Computed values

crystal	space group	case	method	remark	result	experiment
GaAlO3	R3	+1.5% biaxial strain in the (0001) plane	PET-OMat-S (machine-learned potential)	-	energy difference ΔE with respect to the unstrained lattice 6.352 meV atom⁻¹; average in-plane normal stress (+ tensile, − compressive) 6.746 GPa	-
LuYAl2O6	R32	+0.5% (10-10) biaxial strain	DFT-PBEsol	doubtful: the cells may differ in a second way, such as a distortion that only some of them made, so their differences needn't come from the stated change	energy difference ΔE with respect to the unstrained lattice 0.060 meV atom⁻¹; average in-plane normal stress (+ tensile, − compressive) 1.181 GPa	-
Pb2HfSnO6	P4/mmm	at a pressure of 5 GPa	PET-OMAD-S (machine-learned potential)	-	volume 13.3 Å³ per atom	-
BaMn2Nb2O9	Cmc2_1	-	DFT-r2SCAN	-	net magnetic moment μ 0.57 Bohr magnetons per atom	-
B2 HfRu	Pm-3m	-	DFT-PBE	-	electronic DOS in a window of about ±0.2 eV centered on the Fermi energy 0.214 states/eV per atom; average electron speed at the Fermi level 6.158 10⁵ m/s; orientationally averaged unscreened plasma frequency 4.083 eV; directionally averaged resistivity–mean free path product 23.53 10⁻¹⁶ Ω m²	-
TeSe5	C2	-	DFT-PBE	-	maximum first-shell bond length around selenium 2.635 Å	-
In3GaSb4	P-43m	-	DFT-PBE	-	E_form -0.14 eV per atom	-
TiSi3O8	R3m	-	DFT-HSE06	-	computed minimum direct band gap 6.206 eV	-
Ti5Co11	P4mm	+1.6% (100) biaxial strain	DFT-PBEsol	-	volume 11.6 Å³ per atom	-
SrPbSnTiO6	I-4	+1.5% (100) biaxial strain	PET-OMat-S (machine-learned potential)	-	volume 13.4 Å³ per atom	-
YSc2InN4	I-4m2	ε_[001] = -3%, uniaxial	DFT (LDA)	-	energy difference ΔE with respect to the unstrained lattice 11.82 meV atom⁻¹; uniaxial stress σ (positive in tension) -10.97 GPa	-
ZrTiTe4	-	sheet	DFT-PBEsol	-	computed band gap Eg 0.00 eV	-
rock-salt TaC	Fm-3m	-	DFT-PBE	without LO-TO splitting	top zone-centre optical mode 547 cm⁻¹	-
AgAuTe	Cmcm	uniaxially strained by -4.5% along [001], zero transverse strain	PET-OMat-S+D3(BJ) (machine-learned potential)	doubtful: it relaxed to a cell whose proportions differ from the given one's by over 8%; without LO-TO splitting	top zone-centre optical mode 184 cm⁻¹	-
MgZn2HgSe4	Pmm2	+1% (001) biaxial strain	MACE-MPA-0 (machine-learned potential)	-	wavenumber of the lowest-lying optical phonon at the Brillouin zone centre (negative if imaginary) 31.29 cm⁻¹	-
In3PAs2	P3m1	-	PET-OMAD-S (machine-learned potential)	-	E_form -0.19 eV per atom	-
silver selenide	Pn-3m	-	MACE-MPA-0 (machine-learned potential)	-	volume 31.4 Å³ per atom	Ag2Se (P212121): volume 19.80 Å³/atom (diffraction)
Si2CN4	Aea2	+2.4% biaxial strain in the (001) plane	DFT-PBE	doubtful	CBM effective mass 1.12 m_0	-
Li3MnZn2Ge2	P-3m1	-	DFT-PBE	-	max. atomic spin moment ms 3.600 μ_B	-
AlB3N4	P-6m2	-	DFT (LDA)	-	computed band gap Eg 2.33 eV	-
NbSSe	R3m	-	optB88-vdW	-	electronic DOS in a window of about ±0.2 eV centered on the Fermi energy 0.948 states/eV per atom; average electron speed at the Fermi level 2.137 10⁵ m/s	-
PbSiCl6	P312	+1.5% shear strain between [11-20] and [0001]	PBEsol+D3	-	energy difference ΔE with respect to the unstrained lattice 0.024 meV atom⁻¹; shear stress component 0.019 GPa	-
cubic perovskite gadolinium aluminate	-	-	DFT-PBE	-	E_form -3.21 eV per atom	GdAlO3 (perovskite, Pnma): formation enthalpy -1785 kJ/mol (298 K)
HfTiIr2Si4	Pm	at a pressure of 6 GPa	DFT-r2SCAN	-	volume 14.2 Å³ per atom	-
SnSi5C6	Cm	-1.2% (001) biaxial strain	DFT-r2SCAN	-	computed minimum direct band gap 1.569 eV	-
I-gold(I) bromide	I4_1/amd	-	PBE+D3(BJ)	-	a-axis length 7.021 Å; density ρ 8.165 g/cm3	a = 6.94, c = 9.252 Å (diffraction); AuBr (phase not stated): density 7.9 g/cm³
GeSc4Te7	P-3m1	-	r²SCAN+rVV10	without LO-TO splitting	top zone-centre optical mode 254 cm⁻¹	-
InGaAl2Sb4	Pmm2	at 2 GPa	DFT-PBEsol	-	maximum first-shell bond length around antimony 2.776 Å; volumetric strain -3.564 %	-
RbCoTa2O7	Pmma	-	PBE+U	-	max. atomic spin moment ms 1.870 μ_B	-
MgZnO2	Pmn2_1	+1.6% (001) biaxial strain, out-of-plane dimension fixed	rigid-ion Morse (force field)	-	energy difference ΔE with respect to the unstrained lattice 5.747 meV atom⁻¹; average in-plane normal stress (+ tensile, − compressive) 4.677 GPa	-
BeSnCTe	I2_12_12_1	-	DFT-r2SCAN	-	volume 19.4 Å³ per atom	-
HfZrO4	I41/a	+1.5% uniaxial strain along [001], other dimensions held	DFT-r2SCAN	-	computed band gap Eg 4.88 eV	-